Simulation summary

half-Heusler ScNiSb, (111) biaxial strain, ε = +0.5%; PET-OMat-S (machine-learned potential); mean lattice thermal conductivity at 300 K: 11.64 W/(m K); lattice thermal conductivity across the c axis at 300 K: 11.49 W/(m K); lattice thermal conductivity along the c axis at 300 K: 11.94 W/(m K); mean lattice thermal conductivity at 300 K with a single isotope of each element: 11.97 W/(m K); vs experiment: unstrained ScNiSb (F-43m): thermal conductivity 8.1 W/(m K) (295 K, measured total)
LuN2 [Fm-3m, no. 225]; r2SCAN+SOC; density of states within about 0.2 eV of the Fermi level: 1.215 states/eV per atom; mean Fermi velocity: 3.473 10⁵ m/s; Drude plasma energy (mean over directions): 6.808 eV; resistivity times mean free path, ρλ (mean over directions): 5.101 10⁻¹⁶ Ω m²
CdZnS2 [P-4m2, no. 115], 1 GPa; PET-MAD-S 1.6+D3(BJ) (machine-learned potential); volume: 22 Å³/atom
cristobalite-like BPO4, (110) biaxial strain, ε = +1%; GGA-PBEsol; shear modulus (Hill average): 59.69 GPa; Young's modulus (Hill average): 130.8 GPa; energy relative to the unstrained cell: 1.001 meV/atom; mean in-plane stress, positive in tension: 1.653 GPa; Poisson's ratio (Hill average): 0.096